{"compound": "Sb4Se2S", "space_group": "R-3m", "system": "at 1.5 GPa", "method": "r²SCAN+D3(BJ)", "remark": "doubtful", "lattice constant c [Å]": 39.14}
{"compound": "Hf4SnPbAs6", "space_group": "I-42m", "system": "-0.8% biaxial strain in the (100) plane", "method": "DFT-PBEsol", "lattice constant c [Å]": 16.24, "density [g/cm³]": 10.47, "mean distance to the nearest neighbour [Å]": 2.733, "shortest distance from Sn to its first shell of neighbours [Å]": 2.682, "longest distance from Sn to its first shell of neighbours [Å]": 2.968, "strain normal to the (100) plane [%]": 0.272}
{"compound": "ordered GaTe₀.₂₅S₀.₇₅", "space_group": "P3m1, #156", "system": "-1.5% equibiaxial strain in (0001)", "method": "r²SCAN+D3(BJ)", "remark": "doubtful", "lattice constant c [Å]": 16.00, "strain normal to the (0001) plane [%]": 0.800}
{"compound": "Pt₃Cd₂Cu", "space_group": "P3̄m1, #164", "method": "DFT-r2SCAN", "remark": "doubtful: two programs disagree under PBEsol", "lattice constant c [Å]": 13.31}
{"compound": "HgF", "space_group": "I4/mmm, #139", "method": "r²SCAN+rVV10", "remark": "doubtful", "lattice constant c [Å]": 11.02, "mean distance to the nearest neighbour [Å]": 2.156, "experiment": "a = 3.66, c = 10.9 Å (calomel type (D3_1))"}
{"compound": "ordered AlP₀.₂As₀.₈", "space_group": "R3m, #160", "method": "DFT-r2SCAN", "remark": "doubtful: two programs disagree under PBEsol", "lattice constant c [Å]": 48.82}
{"compound": "TiWVC3", "space_group": "P3m1", "system": "+1% biaxial strain in the (10-10) plane", "method": "DFT-r2SCAN", "lattice constant c [Å]": 7.501, "density [g/cm³]": 8.880, "mean distance to the nearest neighbour [Å]": 2.131, "shortest distance from W to its first shell of neighbours [Å]": 2.162, "longest distance from W to its first shell of neighbours [Å]": 2.175, "strain normal to the (10-10) plane [%]": -0.569}
{"compound": "stishovite (SiO₂)", "space_group": "P4₂/mnm, #136", "system": "under uniaxial strain of -2% in the [100] direction", "method": "DFT-r2SCAN", "lattice constant c [Å]": 2.681, "density [g/cm³]": 4.306, "mean distance to the nearest neighbour [Å]": 1.763, "shortest distance from O to its first shell of neighbours [Å]": 1.763, "longest distance from O to its first shell of neighbours [Å]": 1.797, "mean transverse strain [%]": 0.542, "experiment": "unstrained SiO2 (P42/mnm): a = 4.176, c = 2.664 Å (polycrystal, X-ray diffraction); unstrained SiO2 (stishovite, P42/mnm): density = 4.3 g/cm³ (approximate)"}
{"compound": "SrO₂", "space_group": "I4/mmm, #139", "method": "DFT-r2SCAN", "remark": "doubtful: two programs disagree under PBEsol", "lattice constant c [Å]": 6.675, "experiment": "c = 6.59 Å (CaC2 type)"}
{"compound": "ordered Ga₀.₂₅Al₀.₇₅N", "space_group": "R3̄m, #166", "system": "under uniaxial strain of -1.5% in the [11̄00] direction", "method": "DFT-r2SCAN", "lattice constant c [Å]": 28.35, "density [g/cm³]": 5.089, "mean distance to the nearest neighbour [Å]": 2.007, "shortest distance from Al to its first shell of neighbours [Å]": 1.997, "longest distance from Al to its first shell of neighbours [Å]": 2.037, "mean transverse strain [%]": 0.265}
{"compound": "HfMo₂SiC₄", "space_group": "P3m1, #156", "method": "DFT-r2SCAN", "remark": "doubtful: two programs disagree under PBEsol", "lattice constant c [Å]": 10.47}
{"compound": "famatinite (Cu₃SbS₄)", "system": "under uniaxial strain of +2% in the [100] direction", "method": "DFT-r2SCAN", "lattice constant c [Å]": 10.66, "density [g/cm³]": 4.702, "mean distance to the nearest neighbour [Å]": 2.310, "shortest distance from Cu to its first shell of neighbours [Å]": 2.289, "longest distance from Cu to its first shell of neighbours [Å]": 2.301, "mean transverse strain [%]": -0.774, "experiment": "unstrained Cu3SbS4 (famatinite, I-42m): density = 4.687 g/cm³ (298 K, mineral, pycnometric); unstrained Cu3SbS4 (tetragonal famatinite, I-42m): a = 5.384, c = 10.762 Å (ceramic, 300 K, powder XRD)"}
{"compound": "ordered ZnS₀.₄Se₀.₄Te₀.₂", "space_group": "R3m, #160", "system": "+3% equibiaxial strain in (101̄0)", "method": "DFT-r2SCAN", "lattice constant c [Å]": 50.47, "density [g/cm³]": 4.802, "mean distance to the nearest neighbour [Å]": 2.424, "shortest distance from Zn to its first shell of neighbours [Å]": 2.359, "longest distance from Zn to its first shell of neighbours [Å]": 2.694, "strain normal to the (10-10) plane [%]": -2.185}
{"compound": "BaIrSiO₆", "space_group": "P312, #149", "system": "under uniaxial strain of +2% in the [112̄0] direction", "method": "DFT-r2SCAN", "lattice constant c [Å]": 5.780, "density [g/cm³]": 6.011, "mean distance to the nearest neighbour [Å]": 1.908, "shortest distance from O to its first shell of neighbours [Å]": 1.791, "longest distance from O to its first shell of neighbours [Å]": 1.942, "mean transverse strain [%]": -0.693}
{"compound": "BaScSiF", "space_group": "P4/nmm, #129", "system": "+1.5% equibiaxial strain in (100)", "method": "DFT-HSE06", "lattice constant c [Å]": 9.514, "density [g/cm³]": 3.697, "mean distance to the nearest neighbour [Å]": 2.694, "shortest distance from Ba to its first shell of neighbours [Å]": 2.687, "longest distance from Ba to its first shell of neighbours [Å]": 2.729, "strain normal to the (100) plane [%]": -0.811}
{"compound": "Lu2BiSbO6", "space_group": "R3", "system": "+1% biaxial strain in the (0001) plane", "method": "DFT-PBEsol", "remark": "doubtful", "lattice constant c [Å]": 14.92, "strain normal to the (0001) plane [%]": -0.036}
{"compound": "chalcopyrite ZnSiP₂", "space_group": "I4̄2d, #122", "system": "+2% equibiaxial strain in (100)", "method": "DFT-r2SCAN", "lattice constant c [Å]": 10.66, "density [g/cm³]": 3.345, "mean distance to the nearest neighbour [Å]": 2.295, "shortest distance from Si to its first shell of neighbours [Å]": 2.266, "longest distance from Si to its first shell of neighbours [Å]": 2.272, "strain normal to the (100) plane [%]": -1.744, "experiment": "unstrained ZnSiP2 (I-42d): density = 3.39 g/cm³ (X-ray); unstrained ZnSiP2 (chalcopyrite, I-42d): a = 5.4, c = 10.441 Å (298 K)"}
{"compound": "NbIr", "space_group": "P4/mmm, #123", "system": "under uniaxial strain of -1.5% in the [100] direction", "method": "DFT-r2SCAN", "lattice constant c [Å]": 3.890, "density [g/cm³]": 15.05, "mean distance to the nearest neighbour [Å]": 2.798, "shortest distance from Ir to its first shell of neighbours [Å]": 2.798, "longest distance from Ir to its first shell of neighbours [Å]": 2.870, "mean transverse strain [%]": 0.388, "experiment": "unstrained NbIr (L1_0, P4/mmm): density = 15.2 g/cm³; unstrained NbIr (P4/mmm): a = 2.848, c = 3.859 Å (diffraction)"}
{"compound": "Y₂Co₃Ge", "space_group": "R3̄m, #166", "method": "DFT-r2SCAN", "remark": "doubtful", "lattice constant c [Å]": 11.69}
{"compound": "CoPd₅", "space_group": "P6̄2m, #189", "system": "+0.75% equibiaxial strain in (101̄0)", "method": "DFT-PBEsol", "lattice constant c [Å]": 4.461, "density [g/cm³]": 11.53, "mean distance to the nearest neighbour [Å]": 2.668, "shortest distance from Co to its first shell of neighbours [Å]": 2.685, "longest distance from Co to its first shell of neighbours [Å]": 2.725, "strain normal to the (10-10) plane [%]": -0.719}
{"compound": "CuO", "space_group": "P4₂/mmc, #131", "system": "+3% equibiaxial strain in (100)", "method": "DFT-r2SCAN", "lattice constant c [Å]": 5.276, "density [g/cm³]": 5.963, "mean distance to the nearest neighbour [Å]": 1.948, "shortest distance from O to its first shell of neighbours [Å]": 1.936, "longest distance from O to its first shell of neighbours [Å]": 1.984, "strain normal to the (100) plane [%]": -2.740, "experiment": "unstrained CuO (C2/c): density = 6.45 g/cm³ (298 K)"}
{"compound": "CrPdFe₂Ni₂", "space_group": "Imm2, #44", "method": "DFT-r2SCAN", "remark": "not the ground state", "lattice constant c [Å]": 6.553, "mean distance from Ni to its 6 nearest neighbours [Å]": 2.388}
{"compound": "HgMn3S2Te2", "space_group": "R3m", "method": "DFT-r2SCAN", "remark": "not the ground state; doubtful: two programs disagree under PBEsol", "lattice constant c [Å]": 41.90}
{"compound": "Na₂LaO₆I", "space_group": "R3̄, #148", "system": "-1% equibiaxial strain in (112̄0)", "method": "DFT-r2SCAN", "lattice constant c [Å]": 13.96, "density [g/cm³]": 4.959, "mean distance to the nearest neighbour [Å]": 2.020, "shortest distance from La to its first shell of neighbours [Å]": 2.368, "longest distance from La to its first shell of neighbours [Å]": 2.391, "strain normal to the (11-20) plane [%]": 0.733}